Calculations on Ag2CdSnS4 (No. 121) with DFT (r2SCAN) yield an energy of formation of -0.45 eV/atom. Experimentally, Ag2CdSnS4 (phase not stated) has a formation enthalpy of -383.3 kJ/mol, or -0.4966 eV/atom (298 K). Calculations on In2AlN3 (No. 44) with PET-OMat-S (machine-learned potential) yield an energy of formation of -0.42 eV/atom. With PET-MAD-S 1.6 (machine-learned potential), we obtain for SnGe5 (No. 119) an energy of formation of 0.03 eV/atom. With PBE+U, we obtain for Fe2HgF6 (No. 136) an energy of formation of -2.29 eV/atom. With WC, we obtain for Hf3SnO8 (P-4m2) (remark: doubtful: it includes the strain energy of another functional's geometry) an energy of formation of -3.04 eV/atom. With PET-OMAD-S (machine-learned potential), we obtain for SnGeSi (No. 8) an energy of formation of 0.07 eV/atom. With PET-OMAD-S (machine-learned potential), we obtain for 1T-germanium disulfide (No. 164) (remark: doubtful: it includes the strain energy of another functional's geometry) an energy of formation of -0.30 eV/atom. In the lab, GeS2 (P21/c) shows a formation enthalpy of -125 kJ/mol (at 298 K, by fluorine bomb calorimetry). With revPBE, we obtain for cobalt monosilicide (No. 225) an energy of formation of 0.14 eV/atom. In the lab, CoSi (FeSi type, P213) shows a formation enthalpy of -24 kcal/mol, or -0.52 eV/atom. Calculations on HfPtPd2Ge2 (No. 10) with DFT-PBE yield an energy of formation of -0.48 eV/atom. With MS2, we obtain for CsHf2P2 (No. 139) (remark: doubtful: it includes the strain energy of another functional's geometry) an energy of formation of -0.73 eV/atom. Calculations on WMo (R-3m) with LAK (remark: doubtful: it includes the strain energy of another functional's geometry) yield an energy of formation of 0.47 eV/atom. With PET-OMat-S (machine-learned potential), we obtain for Pb2CGe (Pm) an energy of formation of 0.62 eV/atom. Calculations on Ba3BAsO3 (No. 194) with DFT-PBE yield an energy of formation of -2.30 eV/atom. With PET-OMat-S (machine-learned potential), we obtain for BaAuFeAs2 (No. 22) an energy of formation of -0.42 eV/atom. With PBE+D3(BJ), we obtain for SbNbAs2I2 (No. 187) an energy of formation of -0.13 eV/atom. Calculations on VNbMo2O10 (No. 99) with DFT-PBE yield an energy of formation of -2.23 eV/atom.